{"compound": "GeTa2C2Sn", "space_group": "P3m1", "system": "+1% biaxial strain in the (0001) plane", "method": "MACE-MPA-0 (machine-learned potential)", "atomic volume [A^3/atom]": 17}
{"compound": "vacancy-ordered double perovskite Rb2PdI6", "system": "+3% strain applied along the [111] axis", "method": "PET-OMat-S (machine-learned potential)", "atomic volume [A^3/atom]": 42, "measured": "unstrained Rb2PdI6 (Fm-3m): volume 38.87 Å³/atom (diffraction)"}